formula	space group	case	measured	functional	result
Al2TaC3	#164	under biaxial strain of -2% in the (10-10) plane	-	DFT (PBEsol)	density of states N(E) averaged over approximately E_F ± 0.2 eV 0.300 states/eV per atom; E_strain 11.98 meV per atom; mean biaxial stress (tension positive) -9.765 GPa
fcc copper	-	+1.5% equibiaxial strain in (110), other strain components zero	-	HSE06 hybrid DFT	density of states N(E) averaged over approximately E_F ± 0.2 eV 0.227 states/eV per atom; average v_F 14.46 10⁵ m/s
Zr3PdPtNiAl3	P-6	-	-	HSE06 hybrid DFT	density of states N(E) averaged over approximately E_F ± 0.2 eV 0.228 states/eV per atom
La2YO3	#164	-	-	DFT (PBEsol)	density of states N(E) averaged over approximately E_F ± 0.2 eV 0.454 states/eV per atom; arithmetic mean of the Voigt and Reuss shear moduli 78.34 GPa; aggregate Young's modulus Y (VRH) 198.7 GPa; C11 242.4 GPa; C12 71.82 GPa; C13 113.3 GPa
ordered Hf0.5Zr0.5Al2	#216	-	-	r2SCAN meta-GGA	density of states N(E) averaged over approximately E_F ± 0.2 eV 0.320 states/eV per atom; Drude plasma energy ħω_p averaged over directions 1.579 eV; directionally averaged resistivity–mean free path product 70.26 10⁻¹⁶ Ω m²
CaScSe2	#166	lattice fixed to that of CaYSe2	-	r2SCAN+SOC	density of states N(E) averaged over approximately E_F ± 0.2 eV 0.570 states/eV per atom; average v_F 3.999 10⁵ m/s
TaNbCN	#186	-	-	DFT (PBEsol)	density of states N(E) averaged over approximately E_F ± 0.2 eV 0.307 states/eV per atom; arithmetic mean of the Voigt and Reuss shear moduli 184.9 GPa; aggregate Young's modulus Y (VRH) 464.8 GPa; C11 551.3 GPa; C12 159.2 GPa; C13 210.0 GPa
Zr4RuRh	#123	-	-	HSE06 hybrid DFT	density of states N(E) averaged over approximately E_F ± 0.2 eV 0.577 states/eV per atom
Zr3MoCN3	#38	-	-	rMS-RPBEl	density of states N(E) averaged over approximately E_F ± 0.2 eV 0.337 states/eV per atom
AuGeSiP3	#8	-	-	DFT (PBEsol)	density of states N(E) averaged over approximately E_F ± 0.2 eV 0.122 states/eV per atom; arithmetic mean of the Voigt and Reuss shear moduli 39.88 GPa; aggregate Young's modulus Y (VRH) 104.5 GPa; isotropic Poisson ratio (VRH) 0.311; longitudinal sound speed in the polycrystalline material 5.141 km/s; polycrystalline shear wave velocity 2.695 km/s
Ag7Cu	#225	-	-	DFT (PBEsol)	density of states N(E) averaged over approximately E_F ± 0.2 eV 0.287 states/eV per atom; arithmetic mean of the Voigt and Reuss shear moduli 41.45 GPa; aggregate Young's modulus Y (VRH) 111.8 GPa; C11 152.3 GPa; C12 107.7 GPa; C44 62.73 GPa
BeAu2	#139	-	-	DFT (PBEsol)	density of states N(E) averaged over approximately E_F ± 0.2 eV 0.248 states/eV per atom; average v_F 11.31 10⁵ m/s; Drude plasma energy ħω_p averaged over directions 8.563 eV; ω_p (basal plane) 8.481 eV; c-axis Drude plasma frequency 8.726 eV; directionally averaged resistivity–mean free path product 8.539 10⁻¹⁶ Ω m²
Ba2CoAgC	#123	under an applied pressure of 1.5 GPa	-	HSE06 hybrid DFT	density of states N(E) averaged over approximately E_F ± 0.2 eV 0.472 states/eV per atom
Y2C electride	R-3m	-	-	r2SCAN+SOC	density of states N(E) averaged over approximately E_F ± 0.2 eV 0.773 states/eV per atom; average v_F 2.287 10⁵ m/s
Al4GaN4As	Imm2	-	-	DFT (PBEsol)	density of states N(E) averaged over approximately E_F ± 0.2 eV 0.129 states/eV per atom; arithmetic mean of the Voigt and Reuss shear moduli 59.95 GPa; aggregate Young's modulus Y (VRH) 159.5 GPa; isotropic Poisson ratio (VRH) 0.330; Vickers hardness H_V from an empirical formula 9.052 GPa; longitudinal sound speed in the polycrystalline material 7.598 km/s
FeCu2Ga4	I4/mmm	on the lattice of FeCu2Al4	-	DFT (PBEsol)	density of states N(E) averaged over approximately E_F ± 0.2 eV 0.500 states/eV per atom; spin polarisation of the electronic states near the Fermi level -15.12 %; max. atomic spin moment m_s 0.280 μB
LaRhPb3	#107	-	-	r2SCAN+rVV10+SOC	density of states N(E) averaged over approximately E_F ± 0.2 eV 0.337 states/eV per atom
La2OsPd	#38	-	-	OFR2	density of states N(E) averaged over approximately E_F ± 0.2 eV 0.411 states/eV per atom; average v_F 3.712 10⁵ m/s
MgY2Cu	#123	-	-	OFR2	density of states N(E) averaged over approximately E_F ± 0.2 eV 0.860 states/eV per atom; average v_F 3.328 10⁵ m/s
HfZrLiAg	#99	-	-	optB86b-vdW	density of states N(E) averaged over approximately E_F ± 0.2 eV 0.507 states/eV per atom
ThCr2Si2-type LaCo2P2	I4/mmm	at 2 GPa	LaCo2P2 (I4/mmm): ordered moment 0.44 μB (for Co, by neutron diffraction, on a polycrystal)	MN15-L	density of states N(E) averaged over approximately E_F ± 0.2 eV 0.452 states/eV per atom; spin polarisation of the electronic states near the Fermi level 8.07 %; max. atomic spin moment m_s 1.010 μB
LaAg2Al2	I4/mmm	at 3 GPa	-	AM05	density of states N(E) averaged over approximately E_F ± 0.2 eV 0.625 states/eV per atom
L12 MnPt3	Pm-3m	+1.6% biaxial strain in the (110) plane	unstrained MnPt3 (Cu3Au type, Pm-3m): ordered moment 3.64 μB (for Mn, ordered state)	PBEsol+SOC	density of states N(E) averaged over approximately E_F ± 0.2 eV 0.871 states/eV per atom; max. atomic spin moment m_s 3.735 μB; maximum absolute local orbital moment 0.016 μB
Ti3Si	Pm-3n	-	-	OFR2	density of states N(E) averaged over approximately E_F ± 0.2 eV 1.460 states/eV per atom
HfCu2	P6/mmm	+2.25% biaxial strain in the (0001) plane, other dimensions held	-	r2SCAN+SOC	density of states N(E) averaged over approximately E_F ± 0.2 eV 0.482 states/eV per atom; average v_F 4.502 10⁵ m/s; mean biaxial stress (tension positive) 7.398 GPa
ordered Sn0.375Si0.125Ge0.5	#8	under an applied pressure of 2 GPa	-	SCAN	density of states N(E) averaged over approximately E_F ± 0.2 eV 0.084 states/eV per atom
ordered PbSi0.5Ge1.5	#8	under an applied pressure of 6 GPa	-	r2SCAN meta-GGA	density of states N(E) averaged over approximately E_F ± 0.2 eV 0.049 states/eV per atom
HfRh4Zn2Si	#123	-	-	SCAN	density of states N(E) averaged over approximately E_F ± 0.2 eV 0.202 states/eV per atom
MgRh2In	#225	-	-	HSE06 hybrid DFT	density of states N(E) averaged over approximately E_F ± 0.2 eV 0.263 states/eV per atom
NbRuCuAl	F-43m	-	-	HSE06 hybrid DFT	density of states N(E) averaged over approximately E_F ± 0.2 eV 0.732 states/eV per atom; average v_F 3.337 10⁵ m/s; arithmetic mean of the Voigt and Reuss shear moduli 50.45 GPa; aggregate Young's modulus Y (VRH) 139.7 GPa; isotropic Poisson ratio (VRH) 0.385
Ag2ZnPbTe4	#121	under an applied pressure of 1 GPa	-	r2SCAN meta-GGA	density of states N(E) averaged over approximately E_F ± 0.2 eV 0.286 states/eV per atom
Nb2Al3	#83	-	-	r2SCAN meta-GGA	density of states N(E) averaged over approximately E_F ± 0.2 eV 0.453 states/eV per atom